Within rev-vdW-DF2, orthorhombic MoS8W3 (space group Imm2, No. 44) (under biaxial strain of -3% in the (010) plane, other dimensions fixed) (remark: doubtful) is found to have an electron effective mass m* of 0.46 m_e.
Within hybrid DFT (HSE06), BaSr4Ca (space group Amm2) is found to have an atomic volume of 56.9 Å3/atom.
Within PET-OMat-S (machine-learned potential), orthorhombic RuSiTa (space group Pnma, No. 62) is found to have an atomic volume of 14.9 Å3/atom.
trigonal Cd5SSe5Zn (space group P3m1, No. 156) was studied in DFT (r2SCAN), where its unit-cell edge length a equals 4.244 Å, its length of lattice vector c equals 21.01 Å, its theoretical density equals 5.341 g/cc and its mean NN distance equals 2.587 Å.
Within DFT (PBEsol), CsLiZnTe2 (space group I-4m2) is found to have an elastic-constant Debye temperature T_D of 180.2 K.
Within WC, La2ScAlO6 (space group C2/m) is found to have a ΔH_f of -3.61 eV/atom.
Sb2Te3 (space group R-3c) (-2% uniaxial strain along [1-100]) was studied in hybrid DFT (HSE06), where its theoretical bandgap energy equals 0.88 eV. As measured, unstrained Sb2Te3 (rhombohedral, R-3m) has a band gap of 0.3 eV.
Within PET-OMAD-S (machine-learned potential), trigonal CuGe2S3 (space group P-3m1, No. 164) is found to have a lowest zone-centre optic mode frequency (negative when imaginary) of 71.93 cm^-1.
Within HSEsol, Y3Ru2In (space group P4/mmm) is found to have a theoretical bandgap energy of 0.00 eV.
tetragonal AgAlSnTe4 (space group I-4, No. 82) was studied in DFT (r2SCAN), where its directionally averaged hole effective mass (harmonic mean) equals 0.265 m_e.
rhombohedral BrH2La (space group R-3m, No. 166) was studied in vdW-DF2, where its G_VRH equals 19.12 GPa, its Young's modulus (Voigt–Reuss–Hill average) equals 47.43 GPa, its elastic stiffness constant C11 equals 95.25 GPa, its elastic stiffness constant C12 equals 25.88 GPa and its elastic stiffness constant C13 equals 8.93 GPa.
tetragonal Fe4PtZr5 (space group P4/mmm, No. 123) (treated as non-magnetic) was studied in DFT (PBEsol), where its unit-cell edge length a equals 3.113 Å, its length of lattice vector c equals 16.34 Å, its theoretical density equals 9.171 g/cc and its mean NN distance equals 2.726 Å.
UCuP2 (space group I4/mmm) (+4.5% biaxial strain in the (001) plane, other dimensions held) was studied in PBEsol+SOC (remark: doubtful), where its total magnetic moment per atom equals 0.31 Bohr magnetons per atom. As measured, UCuP2 (I4/mmm) has a net moment of 0.245 μB/atom (by magnetic measurements, on a single crystal).
Within r2SCAN+rVV10, trigonal CrGa2S4 (space group P-3m1, No. 164) is found to have a total magnetic moment per atom of 0.55 Bohr magnetons per atom.
rhombohedral Ge5Si2 (space group R3m, No. 160) (at 1.5 GPa) was studied in DFT (r2SCAN), where its theoretical bandgap energy equals 0.62 eV.
orthorhombic Pb2S3Se (space group Pma2, No. 28) was studied in hybrid DFT (HSE06), where its total-energy difference E − E(ordered Fmm2) equals -0.551 meV atom⁻¹.
Mg3Y3CuSi2 (space group P-62m) was studied in DFT (PBEsol), where its elastic stiffness constant C33 equals 113.1 GPa, its elastic stiffness constant C44 equals 76.02 GPa, its Poisson's ratio (Voigt–Reuss–Hill average) equals 0.211, its longitudinal wave speed c_L in a polycrystal equals 5.969 km s⁻¹, its v_t (polycrystal) equals 3.612 km s⁻¹ and its elastic-constant Debye temperature T_D equals 433.3 K.
cubic Ir4MgSc (space group F-43m, No. 216) was studied in HSE12s+SOC, where its near-Fermi-level density of states (DOS, window half-width ≈ 0.2 eV) equals 0.706 states/eV per atom.
AgH2OCl (space group Pmma) was studied in DFT-LDA, where its compression modulus equals 49 GPa.
TaFePd4 (space group Cmmm) was studied in hybrid DFT (HSE06), where its total magnetic moment per atom equals 0.00 Bohr magnetons per atom.
Ta5Mn4Ni (space group P4/mmm) (at 8 GPa) was studied in r2SCAN-L, where its near-Fermi-level density of states (DOS, window half-width ≈ 0.2 eV) equals 0.573 states/eV per atom.
trigonal S3TeTi2 (space group P3m1, No. 156) was studied in DFT-LDA, where its ΔH_f equals -1.29 eV/atom.
trigonal AlF6InPb (space group P312, No. 149) was studied in DFT (r2SCAN), where its ΔH_f equals -2.92 eV/atom.
Within rev-vdW-DF2, trigonal HfS2Se4Ta2 (space group P3m1, No. 156) (at 2 GPa) is found to have a near-Fermi-level density of states (DOS, window half-width ≈ 0.2 eV) of 0.611 states/eV per atom.